Simulation summary

Formula & Symmetry & Case & lab value & Theory & Remark & Result \\
\hline
trigonal RuOsCaO$_6$ & P312 & - & - & PBEsol & doubtful & Hill-averaged shear modulus G$_H$ 42.77 GPa; Young's modulus (Voigt–Reuss–Hill average) 112.8 GPa; C$_{11}$ 220.7 GPa; C$_{12}$ 127.2 GPa; C$_{13}$ 68.23 GPa; C$_{33}$ 95.55 GPa \\
cubic GaIrFeHf & F-43m & - & - & HSE06 & - & volume 15 Å³/atom \\
Cs2Rb2BeAsP & R3m & +2.25% biaxial strain in the (0001) plane & - & HSE06 & - & calculated E$_g$^dir 1.520 eV \\
orthorhombic Sn$_2$Zn$_4$AuCuLa$_2$ & Amm2 & - & - & PBEsol & - & formation energy from the elements -0.5 eV atom⁻¹ \\
orthorhombic NbTa$_2$CN$_2$ & Ama2 & - & - & PBEsol & - & bulk modulus 304 GPa \\
tetragonal Cu$_3$AsTe$_4$ & I-42m & [100] axis strained uniaxially by -1% & - & r2SCAN & - & lattice parameter c 11.89 Å; density ρ 6.092 g/cm³; mean nearest-neighbour distance 2.559 Å; shortest bond length from Cu to its first coordination sphere 2.536 Å; distance from copper to the furthest atom in its first coordination sphere 2.559 Å; mean strain normal to the load axis 0.381 % \\
trigonal In$_2$Sc$_3$BiN$_6$ & P3m1 & - & - & PET-OMat-S (machine-learned potential) & without LO-TO splitting & ω$_{max}$(Γ) 592 1/cm \\
tetragonal Y$_2$SiS & P4/mmm & cell parameters taken from Y$_2$SiSe & - & PBEsol & - & lowest ω$_{opt}$(Γ) (< 0 if imaginary) 105.3 1/cm \\
MgZn3S2Te2 & Amm2 & - & - & PBEsol & - & formation energy from the elements -0.7 eV atom⁻¹ \\
Sr2Ca2Sb2S & I4/mmm & - & - & PBEsol & - & formation energy from the elements -1.4 eV atom⁻¹ \\
tetragonal Si$_2$CGe & P-4m2 & [100] axis strained uniaxially by -0.5% & - & HSE06 & - & calculated energy band gap 0.3 eV \\
orthorhombic ruthenium diboride & - & biaxially strained by -0.5% in the (100) plane & RuB2 (Pmmn): a = 2.865 Å (neutron powder diffraction, on the paper's own axes); unstrained RuB2 (Pmmn): density = 7.567 g/cm³ (X-ray) & r2SCAN & - & a-axis length 2.879 Å; lattice parameter b 4.619 Å; lattice parameter c 4.018 Å; density ρ 7.626 g/cm³; mean nearest-neighbour distance 1.929 Å; shortest bond length from B to its first coordination sphere 1.818 Å \\